We ran optB88-vdW on AuSn (No. 139) and found that its volume per atom is 25 Å3/atom. In experiments on AuSn (P63/mmc), the volume is 22.35 Å³/atom (diffraction). We ran optB88-vdW on Zr2SnS6 (C2/m) and found that its electron band mass is 0.65 m_0. When Mo2Zn (No. 164) is calculated with hybrid DFT (HSE06), the calculated energy band gap is 0.0 eV. We ran DFT (PBEsol) on YCuOTe (No. 129) and found that its lowest q = 0 optical phonon frequency ν_opt (minus sign if imaginary) is 59.71 cm-1, its direction-averaged optical dielectric constant is 9.592, its average κ_L at 300 K is 1.749 W m-1 K-1, its κ_L perpendicular to c at 300 K is 2.186 W m-1 K-1, its c-axis lattice thermal conductivity at 300 K is 0.874 W m-1 K-1 and its Tr(κ_L)/3 at 300 K with zero isotopic mass variance is 1.754 W m-1 K-1. We ran DFT (r2SCAN) on ZnMg3S3Se (R3m) (+1.5% biaxial strain in the (11-20) plane) and found that its (11-20) out-of-plane strain is -1.197 %. When Cs2SnCl2I2 (No. 139) is calculated with DFT (PBEsol), the electron band mass is 0.24 m_0. We ran DFT (PBEsol) on MgLaNO (No. 26) and found that its Hill-averaged shear modulus G_H is 26.86 GPa, its isotropic Young's modulus in the Voigt–Reuss–Hill (VRH) scheme is 72.92 GPa, its Hill-averaged Poisson ratio is 0.358, its polycrystalline longitudinal elastic wave velocity v_l is 4.933 km/s and its polycrystalline shear wave velocity is 2.322 km/s. When tin (Sn) (No. 63) is calculated with DFT (r2SCAN), the ρ is 5.173 g/cm3, the mean nearest-neighbour (NN) spacing is 2.828 angstrom, the cell parameter a is 4.640 angstrom, the unit-cell edge length b is 12.90 angstrom, the cell parameter along the c axis is 15.27 angstrom and the mean distance between the tin site and the 4 closest atoms is 2.848 angstrom. Experiment gives Sn (β (white, body-centred tetragonal), I41/amd) a density of 7.29 g/cm³.